Calculated properties

GaSc2N3 in #12 by GGA-PBEsol -> electron band mass 0.31 mₑ
NbWCN in #160 by GGA-PBE -> ρ_calc 11.52 g/cm3, mean nearest-neighbour (NN) spacing 2.160 angstrom, lattice parameter a 3.148 angstrom, c 15.25 angstrom, mean bond length between the W site and its 6 nearest neighbours 2.216 angstrom
ScAlO3 in R32, +1% uniaxial strain along [0001] by vdW-DF (remark: doubtful) -> electron band mass 2.00 mₑ
Zr2HfS6 in #164 by rev-vdW-DF2 -> ΔH_f -1.72 eV atom⁻¹
W3MoCrN5 in P3m1, +0.5% uniaxial strain along [0001] by SevenNet-l3i5 (machine-learned potential) -> atomic volume 10.1 Å3/atom
CuFeV2O7 in C2 by GGA-PBE (remark: doubtful: it includes the strain energy of another functional's geometry) -> ΔH_f -1.81 eV atom⁻¹
Mn2SeTe in R3m, spins alternating (0001) planes by HSEsol -> calculated electronic band gap 1.44 eV [lab value: Mn2SeTe (alloy, P63mc): band gap 2.7 eV (film, UV-visible optical transmission)]
GaCr2AuO4 in #12 by GGA-PBE (remark: not the ground state) -> ΔH_f -1.39 eV atom⁻¹